ordered BeSe<sub>0.5</sub>S<sub>0.5</sub> [No. 115]
functional: DFT (PBEsol)
mean clamped-ion dielectric constant: 5.776
direction-averaged n(0): 2.403
refractive index difference n<sub>e</sub> − n<sub>o</sub>: 0.001

HfTiGe<sub>2</sub>O<sub>8</sub> [No. 71]
functional: DFT (r2SCAN)
mean clamped-ion dielectric constant: 4.847
direction-averaged n(0): 2.202

Y<sub>2</sub>Sc<sub>3</sub>AlIn<sub>2</sub>N<sub>8</sub> [No. 25]
functional: DFT (PBE)
remark: doubtful
mean clamped-ion dielectric constant: 9.512
direction-averaged n(0): 3.084

HfTiO4 [I-4m2]
functional: DFT (PBE)
mean clamped-ion dielectric constant: 5.387
direction-averaged n(0): 2.321
refractive index difference n<sub>e</sub> − n<sub>o</sub>: -0.146
measured: HfTiO4 (orthorhombic, Pbcn): refractive index = 2.08 (film, at 550 nm, as deposited, XPS Hf:Ti 0.48:0.52)

vacancy-ordered double perovskite caesium hexachloroplatinate [Fm3̄m, cubic]
functional: DFT (PBEsol)
mean clamped-ion dielectric constant: 3.245
direction-averaged n(0): 1.801
refractive index difference n<sub>e</sub> − n<sub>o</sub>: 0.000
measured: refractive index = 1.757 (on a powder)

Li3InCo2O6 [C2/m]
functional: DFT (PBEsol)
remark: doubtful
mean clamped-ion dielectric constant: 6.903
direction-averaged n(0): 2.627

B4 MgO
functional: DFT (PBE)
mean clamped-ion dielectric constant: 2.982
direction-averaged n(0): 1.727
refractive index difference n<sub>e</sub> − n<sub>o</sub>: 0.027
measured: MgO (Fm-3m): electronic permittivity = 3 (from n squared); MgO (fcc, Fm-3m): refractive index = 1.736 (at 589 nm)

scheelite-type RbTcO4 [I41/a]
functional: DFT (PBEsol)
mean clamped-ion dielectric constant: 2.744
direction-averaged n(0): 1.657
refractive index difference n<sub>e</sub> − n<sub>o</sub>: 0.028

Cs2AgBiIBr5 [I4mm]
functional: DFT (PBEsol)
mean clamped-ion dielectric constant: 5.762
direction-averaged n(0): 2.400

TiGeSi<sub>2</sub>O<sub>8</sub> [No. 5]
functional: DFT (r2SCAN)
mean clamped-ion dielectric constant: 2.567
direction-averaged n(0): 1.602

Mg<sub>5</sub>ZnS<sub>6</sub> [No. 157]
functional: DFT (PBEsol)
mean clamped-ion dielectric constant: 4.380
direction-averaged n(0): 2.093
refractive index difference n<sub>e</sub> − n<sub>o</sub>: 0.025

ordered Ba₀.₅Sr₀.₅HfO₃ [Cmmm, orthorhombic]
functional: DFT (PBE)
mean clamped-ion dielectric constant: 4.505
direction-averaged n(0): 2.123

CsRbPtCl<sub>3</sub>Br<sub>3</sub> [No. 160]
functional: DFT (PBE)
mean clamped-ion dielectric constant: 3.255

Sc3AlN4 [P-43m]
functional: DFT (PBE)
mean clamped-ion dielectric constant: 6.319
direction-averaged n(0): 2.514
refractive index difference n<sub>e</sub> − n<sub>o</sub>: 0.000

InGa<sub>3</sub>Al<sub>2</sub>P<sub>6</sub> [No. 5]
functional: DFT (PBEsol)
mean clamped-ion dielectric constant: 9.934
direction-averaged n(0): 3.152

Al<sub>2</sub>B<sub>3</sub>N<sub>5</sub> [No. 44]
functional: DFT (PBEsol)
mean clamped-ion dielectric constant: 4.832
direction-averaged n(0): 2.198

Ge<sub>2</sub>CO<sub>2</sub> [No. 119]
functional: PBE+D3(BJ)
mean clamped-ion dielectric constant: 5.010
direction-averaged n(0): 2.238

Na<sub>2</sub>BiSbO<sub>6</sub> [No. 146]
functional: DFT (PBE)
mean clamped-ion dielectric constant: 3.956
direction-averaged n(0): 1.989

ScGa<sub>2</sub>Al<sub>3</sub>N<sub>6</sub> [No. 12]
functional: DFT (PBEsol)
mean clamped-ion dielectric constant: 6.967

Ba4Cl3F5 [Pm]
functional: DFT (PBEsol)
mean clamped-ion dielectric constant: 2.798
direction-averaged n(0): 1.673

tetragonal perovskite BaTiO<sub>3</sub>
functional: DFT (PBEsol)
mean clamped-ion dielectric constant: 6.207
direction-averaged n(0): 2.491
measured: electronic permittivity = 5.8 (from n squared), refractive index = 2.365 (at 546 nm)

Li<sub>3</sub>Al<sub>2</sub>GaS<sub>6</sub> [No. 5]
functional: r2SCAN+D3(BJ)-ATM
mean clamped-ion dielectric constant: 4.736

Na<sub>2</sub>TaNbO<sub>6</sub> [No. 225]
functional: DFT (PBE)
mean clamped-ion dielectric constant: 5.663
direction-averaged n(0): 2.380
refractive index difference n<sub>e</sub> − n<sub>o</sub>: 0.000

Na<sub>4</sub>MgTe<sub>2</sub>Cl<sub>2</sub> [No. 139]
functional: DFT (PBE)
mean clamped-ion dielectric constant: 4.596

K4Na2Al2As3P [Cm]
functional: DFT (PBE)
mean clamped-ion dielectric constant: 6.517
direction-averaged n(0): 2.553

Ag3NbS4 [P-43m]
functional: DFT (PBEsol)
mean clamped-ion dielectric constant: 5.299
direction-averaged n(0): 2.302
refractive index difference n<sub>e</sub> − n<sub>o</sub>: 0.000

InGaC<sub>3</sub>N<sub>6</sub> [No. 161]
functional: DFT (PBEsol)
mean clamped-ion dielectric constant: 4.386
direction-averaged n(0): 2.094
refractive index difference n<sub>e</sub> − n<sub>o</sub>: 0.685

Mg3ZnSO3 [Amm2]
functional: DFT (PBEsol)
remark: doubtful
mean clamped-ion dielectric constant: 4.582
direction-averaged n(0): 2.141

TiSiO<sub>4</sub> [No. 65]
functional: DFT (PBE)
remark: doubtful
mean clamped-ion dielectric constant: 5.724
direction-averaged n(0): 2.393

GeTiO<sub>3</sub> [No. 99]
functional: DFT (PBE)
mean clamped-ion dielectric constant: 5.802
direction-averaged n(0): 2.409

ordered MgS<sub>0.75</sub>Te<sub>0.25</sub> [No. 6]
functional: DFT (PBEsol)
mean clamped-ion dielectric constant: 4.666
direction-averaged n(0): 2.160

Li<sub>2</sub>ClF [No. 123]
functional: DFT (r2SCAN)
mean clamped-ion dielectric constant: 2.439
direction-averaged n(0): 1.562
refractive index difference n<sub>e</sub> − n<sub>o</sub>: -0.035